AgIrSi2 [Pmn21], (1 0 0) facet, 3.6-Å-thick slab by rev-vdW-DF2 → density of states within about 0.2 eV of the Fermi energy 0.344 states/eV per atom
NbTa2Ge6 [C222], (0 0 1) facet, 6.8-Å-thick slab by DFT (PBE) → work function 4.3 eV
VTi3Si4 [Pmmm] by DFT-LDA → density of states within about 0.4 eV of the Fermi energy 0.645 states/eV per atom
Al2BiGa5O12 [R3] by SevenNet-l3i5 (machine-learned potential) → formation energy -2.0 eV/atom
SnGeS3Se [C2/m] by DFT (PBE) → volume per atom 24 Å³/atom
Cs2PtI6 [Fm-3m], Ga substituting for Pt, 1 in 4 by r2SCAN+rVV10 (remark: doubtful) → total magnetization of the cell 0.498 Bohr magnetons, maximum local spin moment 0.031 Bohr magnetons
AlGa2In2As5 [Cm], (0 1 0) facet, 4.1-Å-thick slab by DFT (PBEsol) → surface energy γ 0.5 J/m²
hexagonal close-packed aluminum, (10-10) facet, 12.4-Å-thick slab by MS2 → calculated VBM–CBM gap 0.0 eV; vs experimental value: bulk Al (Fm-3m): band gap = 0 eV (a metal, no gap)
1T-hafnium disulfide [P-3m1], P incorporated on the S sublattice, 1 out of 18 by SCAN → calculated largest energy gap near the Fermi level 0.932 eV, calculated energy gap between occupied and unoccupied states 0.000 eV; vs experimental value: undoped HfS2 (1T layered, P-3m1): band gap = 2.0 eV
NbTaO5 [Pmn21], N incorporated on the O sublattice (next to 2 Ta), 10% N doping by PW91 → total magnetization of the cell 1 Bohr magnetons, maximum local spin moment 0.322 Bohr magnetons
AsSbSTe2 [R3m] by DFT-LDA → calculated min. direct gap 0.315 eV
niobium carbide (NbC), (001) surface slab, ≈11 Å thick, Nb → Mo substitution at the outermost Nb sites by DFT (PBE) → average nearest-neighbor distance ⟨dNN⟩ 2.164 Å, thickness excluding van der Waals radii 9.049 Å, distance from a substituted site to the nearest host atom in the film 2.044 Å
In4ZnMgO8 [F-43m] by DFT-LDA → static relative permittivity 10
TiHf3Se8 [P2/m] by PBE+D3(BJ) → unit cell dimension a 6.336 Å, b-axis lattice constant 3.669 Å, lattice parameter c 12.03 Å
Ga5P4Sb [Cm] by MACE-MPA-0 (machine-learned potential) → volume per atom 22 Å³/atom
Ti3Al2N5 [C2/m] by PET-OMat-S (machine-learned potential) → formation energy -1.5 eV/atom